crystal & space group & system & measured & theory & remark & result \\
\hline
TaNb7N4 & P3m1 & - & - & r2SCAN+SOC & - & near-Fermi-level density of states (DOS, window half-width ≈ 0.4 eV) 0.434 states/eV per atom \\
C$_{18}$Br$_6$ & Fdd2 & external pressure of 4.5 GPa & - & GW (G₀W₀@PBEsol) & - & theoretical electronic band gap 1.92 eV \\
Sn2Se & P63/mmc & - & - & GGA-PBEsol & - & theoretical electronic band gap 0.00 eV \\
SnAl$_2$O$_4$ & Cmcm & - & - & DD-r2SCANH & - & theoretical electronic band gap 2.98 eV \\
ordered Cd$_{0.5}$Zn$_{0.5}$SnO$_2$ & Cmmm & - & - & r²SCAN & - & volume 14.5 Å^3/atom \\
ordered Al$_{0.5}$Ga$_{0.5}$PTe$_2$Se$_2$ & P1 & - & - & TASK & doubtful & hole effective mass (harmonic mean over directions) 0.801 m_0 \\
W$_2$Co$_3$Ag$_3$ & Amm2 & external pressure of 7.5 GPa & - & SevenNet-l3i5 (machine-learned potential) & - & volume 14.3 Å^3/atom \\
triclinic Ag$_2$Mo$_2$O$_7$ & - & - & band gap = 2.63 eV (diffuse reflectance) & PBE0-1/3 & - & theoretical electronic band gap 5.08 eV \\